First-principles data

1. hexagonal diamond Si (P63/mmc): HSE06@PBE calculated energy band gap 1.01 eV; vs experimental value: band gap 1.2 eV (4-layer polytype, optical transmission)
2. hawleyite (CdS): GW (G0W0@PBE) calculated energy band gap 1.79 eV; vs experimental value: band gap 2.4 eV (sphalerite)
3. monoclinic ordered Sn₀.₅Ge₂.₅N₄ (Pm), biaxially strained by -3.6% in the (001) plane: LAK calculated energy band gap 2.51 eV
4. MgSnCd2Se4 (C2/m), at 12 GPa: LDA calculated energy band gap 0.00 eV